GaMg₂CuS₄ in I4̄2m, no. 121
functional: HSE06 hybrid DFT
calculated Eg (direct): 2.96 eV
calculated band gap with SOC: 2.95 eV

zinc hexafluorozirconate in R3̄, no. 148
functional: HSE06 hybrid DFT
calculated Eg (direct): 8.69 eV

In₆PtGe₂O₉ in Fm3̄m, no. 225
functional: HSE06 hybrid DFT
calculated Eg (direct): 2.71 eV
calculated band gap with SOC: 2.55 eV

Ni2GeO4 in Fd-3m
functional: r2SCAN+U
calculated Eg (direct): 2.82 eV
calculated band gap with SOC: 2.82 eV

PdCuKSe₅ in P2₁/m, no. 11
functional: HSE06 hybrid DFT
calculated Eg (direct): 1.88 eV

CuZn2AlS4 in I-4
functional: HSE06 hybrid DFT
calculated Eg (direct): 2.98 eV
ρ: 3.76 g/cm^3
ΔE vs. competing phases: 4 meV per atom

MoGaF₆ in R3̄, no. 148
functional: r2SCAN+U
calculated Eg (direct): 4.40 eV

GaAcO₃ in Pm3̄m, no. 221
functional: HSE06 hybrid DFT
calculated Eg (direct): 5.15 eV

Dy2FeN3 in Immm
functional: HSE06 hybrid DFT
remark: 4f levels left out
calculated Eg (direct): 1.39 eV

HfMnSr₂O₆ in I4/m, no. 87
functional: HSE06 hybrid DFT
calculated Eg (direct): 3.50 eV

Sn₃Ca₂O₈ in C2/m, no. 12
functional: HSE06 hybrid DFT
calculated Eg (direct): 4.60 eV

ZrCuNaSe₃ in Pnma, no. 62
functional: HSE06 hybrid DFT
calculated Eg (direct): 1.00 eV
calculated band gap with SOC: 0.97 eV
expt.: band gap = 1.0 eV (powder, diffuse reflectance)

samarium aluminate perovskite
functional: HSE06 hybrid DFT
remark: 4f levels left out
calculated Eg (direct): 6.37 eV
calculated band gap with SOC: 6.33 eV

Zn2InAsTe2 in P3m1
functional: HSE06 hybrid DFT
calculated Eg (direct): 1.19 eV
calculated band gap with SOC: 0.95 eV

LiWO₆As in Pna2₁, no. 33
functional: HSE06 hybrid DFT
calculated Eg (direct): 4.76 eV

Dy2Se3 in Pnma
functional: HSE06+D3
remark: 4f levels left out
calculated Eg (direct): 0.78 eV
calculated band gap with SOC: 0.70 eV

ZnNa₂SiSe₄ in I4̄, no. 82
functional: HSE06 hybrid DFT
calculated Eg (direct): 3.27 eV

InZnAgSe₃ in I4̄2d, no. 122
functional: HSE06 hybrid DFT
calculated Eg (direct): 1.27 eV

Pa₂NdO₆ in P3̄m1, no. 164
functional: HSE06 hybrid DFT
remark: 4f levels left out
calculated Eg (direct): 0.95 eV

AlSiCN in Pmn2₁, no. 31
functional: HSE06 hybrid DFT
calculated Eg (direct): 4.79 eV

Bi₂Pb₂S₅ in Pnma, no. 62
functional: HSE06 hybrid DFT
calculated Eg (direct): 1.86 eV
calculated band gap with SOC: 1.17 eV

AlInTe₃ in Cc, no. 9
functional: HSE06 hybrid DFT
calculated Eg (direct): 1.81 eV
calculated band gap with SOC: 1.42 eV

BaAl2Te4 in P4/nbm
functional: HSE06 hybrid DFT
calculated Eg (direct): 2.33 eV
calculated band gap with SOC: 2.06 eV

BiSrO₃ in R3, no. 146
functional: HSE06 hybrid DFT
calculated Eg (direct): 2.96 eV
calculated band gap with SOC: 2.89 eV